[SevenNet-l3i5 (machine-learned potential)] Pb2SnZrO6 (space group P4/mmm): volume = 14.5 Å3/atom
[DFT (PBE)] Pt2Cu3Al3 (space group P-6m2): volume = 15.2 Å3/atom
[GFN1-xTB (tight binding)] TaW3S7Se (space group P3m1), -1.5% biaxial strain in the (0001) plane: volume = 16.8 Å3/atom
[DFT (PBE)] Au4PbBi (space group F-43m), -0.8% biaxial strain in the (001) plane: volume = 22.3 Å3/atom
[PBE+U] Sr2GdAu2 (space group Pnnm): volume = 30.4 Å3/atom
[DFT (PBEsol)] epsilon-lutetium(III) sulfide: volume = 23.1 Å3/atom
[PET-MAD-S 1.6 (machine-learned potential)] Hf5CN4 (space group R-3m), -2.4% biaxial strain in the (0001) plane: volume = 11.5 Å3/atom
[DFT (PBE)] CsCl-type HfOs, +1% biaxial strain in the (111) plane: volume = 17.4 Å3/atom; vs experiment: unstrained HfOs (Pm-3m): volume = 16.99 Å³/atom (diffraction)
[optB88-vdW] potassium hexafluoroiridate(IV) (space group P-3m1): volume = 14.2 Å3/atom; vs experiment: volume = 15.00 Å³/atom (diffraction)
[MACE-MPA-0 (machine-learned potential)] NiRu3Si8 (space group Pm-3m): volume = 14.8 Å3/atom
[DFT (PBE)] Ti2Pd2AlP (space group R3m): volume = 17.2 Å3/atom
[LAK] CdInAlO4 (space group R3m), +0.75% biaxial strain in the (0001) plane: volume = 12.7 Å3/atom
[DFT (PBE)] NbMo (space group Cmmm): volume = 16.7 Å3/atom
[DFT (PBE)] Tm3Fe3Bi4 (space group Fdd2): volume = 23.6 Å3/atom
[PET-OMAD-S (machine-learned potential)] AuBiS2 (space group P3m1): volume = 26.2 Å3/atom
[DFT (PBE)] dreyerite (BVO), +1.2% biaxial strain in the (001) plane: volume = 15.0 Å3/atom; vs experiment: unstrained BiVO4 (I41/amd): volume = 14.63 Å³/atom (diffraction)
[DFT (PBEsol)] marcasite-type OsP2 (space group Pnnm), +2% uniaxial strain along [100]: volume = 14.7 Å3/atom; vs experiment: unstrained OsP2 (Pnnm): volume = 14.45 Å³/atom (120 K, diffraction)
[DFT (r2SCAN)] WC-type niobium mononitride: volume = 10.9 Å3/atom; vs experiment: volume = 10.44 Å³/atom (diffraction)
[MEAM (force field)] Pt2Mo-type VNi2 (space group Immm), +1% uniaxial strain along [100] (remark: doubtful: it relaxed to a cell whose proportions differ from the given one's by over 8%): volume = 12.2 Å3/atom; vs experiment: unstrained VNi2 (Immm): volume = 11.57 Å³/atom (diffraction)
[PET-OMat-S (machine-learned potential)] stishovite (silicon dioxide) (space group P42/mnm): volume = 8.0 Å3/atom; vs experiment: volume = 7.75 Å³/atom (diffraction)
[DFT (PBEsol)] ordered PdGe0.25Si0.75 (space group Pm): volume = 14.9 Å3/atom
[DFT (PBE)] Sr2Zr2TeSe5 (space group Amm2): volume = 30.2 Å3/atom
[PBE+U] Co4B6O13 (space group I-43m): volume = 9.3 Å3/atom; vs experiment: volume = 9.11 Å³/atom (diffraction)
[MACE-MPA-0 (machine-learned potential)] rhombohedral LAO (space group R-3c), +0.75% uniaxial strain along [11-20]: volume = 11.2 Å3/atom; vs experiment: unstrained LaAlO3 (R-3c): volume = 10.85 Å³/atom (diffraction)
[SevenNet-l3i5 (machine-learned potential)] SrCaHfSnO6 (space group F-43m): volume = 13.8 Å3/atom
[PET-MAD-S 1.6 (machine-learned potential)] Zr4ZnGeC2 (space group P-6m2): volume = 16.7 Å3/atom
[WC] LiPt (space group P-6m2): volume = 13.6 Å3/atom; vs experiment: volume = 13.62 Å³/atom (diffraction)
[MACE-MPA-0 (machine-learned potential)] Mn3Co3Ga2 (space group R-3m): volume = 12.4 Å3/atom
[DFT (PBE)] sodium cobalt oxide (space group P-3m1): volume = 9.9 Å3/atom
[MACE-MPA-0 (machine-learned potential)] Al4HfZrC5 (space group R3m), -0.8% biaxial strain in the (0001) plane: volume = 11.9 Å3/atom
[PET-MAD-S 1.6 (machine-learned potential)] YMg3Si2 (space group P6/mmm): volume = 20.7 Å3/atom
[MACE-MPA-0 (machine-learned potential)] SnSi2 (space group P3m1): volume = 25.1 Å3/atom